Calculations on Ag2CoGeO4 (Pc) with r²SCAN+U yield a shear modulus of 12 GPa and a Young's modulus of 36 GPa.

With r²SCAN+rVV10, we obtain for K₂GeP₂ (Ibam) a shear modulus of 13 GPa and a Young's modulus of 33 GPa.

With DFT (PBEsol), we obtain for RbYTi₂O₆ (P4/mmm) a shear modulus of 37 GPa and a Young's modulus of 97 GPa.

With r²SCAN+rVV10, we obtain for PdS2O7 (Cmcm) a shear modulus of 15 GPa and a Young's modulus of 35 GPa.

Calculations on 1T-NbTe2 (P-3m1) with r²SCAN+D4 yield a shear modulus of 23 GPa and a Young's modulus of 54 GPa.

With r²SCAN+rVV10, we obtain for CsLiO (P21/c) a shear modulus of 13 GPa and a Young's modulus of 33 GPa.

Calculations on CsLi3Ba4Sb3 (P-6m2) with r²SCAN+rVV10 yield a shear modulus of 9 GPa and a Young's modulus of 23 GPa.

With r²SCAN+rVV10, we obtain for K2GeSe3 (P21/c) a shear modulus of 6 GPa and a Young's modulus of 15 GPa.

Calculations on Li₄CdZnIn₄Se₄S₆ (C2) with r²SCAN+rVV10 yield a shear modulus of 18 GPa and a Young's modulus of 47 GPa.

With DFT (PBEsol), we obtain for Cu₉Al (Pbcm) a shear modulus of 54 GPa and a Young's modulus of 145 GPa.

With r²SCAN+U, we obtain for CaCrO4 (I41/amd) a shear modulus of 31 GPa and a Young's modulus of 82 GPa.

Calculations on KTmZrSe₄ (Pnma) with r²SCAN+rVV10 yield a shear modulus of 28 GPa and a Young's modulus of 72 GPa.

Calculations on Ni₂CoO₆ (Pnnm) with DFT (r2SCAN) yield a shear modulus of 131 GPa and a Young's modulus of 331 GPa.

With DFT (r2SCAN), we obtain for Ir₂AgAs₂Cl (I4/mmm) a shear modulus of 26 GPa and a Young's modulus of 68 GPa.

With DFT (r2SCAN), we obtain for Ca₂TiO₄ (P2₁/c) a shear modulus of 39 GPa and a Young's modulus of 103 GPa.

Calculations on Co2Ni3P3 (Pbam) with DFT (r2SCAN) yield a shear modulus of 48 GPa and a Young's modulus of 134 GPa.

With DFT (r2SCAN), we obtain for SrIrO3 (Cmmm) a shear modulus of 58.1 GPa and a Young's modulus of 156 GPa.

Calculations on TiPt₂Cd (Pmmn) with DFT (r2SCAN) yield a shear modulus of 59 GPa and a Young's modulus of 161 GPa.

With DFT (r2SCAN), we obtain for MnCo4Al5 (R-3m) a shear modulus of 101 GPa and a Young's modulus of 249 GPa.

With DFT (r2SCAN), we obtain for CsLuHf₂O₆ (P-31m) a shear modulus of 25 GPa and a Young's modulus of 66 GPa.

Calculations on CoWTe₄ (Pmn2₁) with DFT (r2SCAN) yield a shear modulus of 16 GPa and a Young's modulus of 41 GPa.

Calculations on Y2Ir3Al9 (Cmcm) with DFT (r2SCAN) yield a shear modulus of 91 GPa and a Young's modulus of 225 GPa.

Calculations on InAs₃O₉ (R-3m) with r²SCAN+rVV10 yield a shear modulus of 78 GPa and a Young's modulus of 200 GPa.

With DFT (PBEsol), we obtain for Zr₃Os₂Cd₂ (I4/mmm) a shear modulus of 65 GPa and a Young's modulus of 167 GPa.

With r²SCAN+U, we obtain for La₇Ni₈HfO₁₆(O₂)₈ (P1) a shear modulus of 51 GPa and a Young's modulus of 134 GPa.

Calculations on Sc₃AlO₆ (R-3) with DFT (r2SCAN) yield a shear modulus of 95 GPa and a Young's modulus of 246 GPa.

Calculations on alumina (C2/c) with DFT (r2SCAN) yield a shear modulus of 123 GPa and a Young's modulus of 311 GPa. In the lab, Al2O3 (R-3c) shows a shear modulus of 163.1 GPa and a Young's modulus of 380 GPa (FP fiber).

Calculations on Ti₂Bi (I4/mmm) with r²SCAN+rVV10 yield a shear modulus of 26 GPa and a Young's modulus of 70 GPa.

With DFT (r2SCAN), we obtain for L12 ZrRh₃ (Pm-3m) a shear modulus of 121 GPa and a Young's modulus of 308 GPa.

Calculations on Mg₄Al₁₁O₂₀ (R-3m) with DFT (r2SCAN) yield a shear modulus of 107 GPa and a Young's modulus of 272 GPa.

With DFT (r2SCAN), we obtain for Li₁₃W₁₅N₂₈ (R3) a shear modulus of 107 GPa and a Young's modulus of 273 GPa.

Calculations on NaBeSb (P63/mmc) with r²SCAN+rVV10 yield a shear modulus of 28 GPa and a Young's modulus of 68 GPa.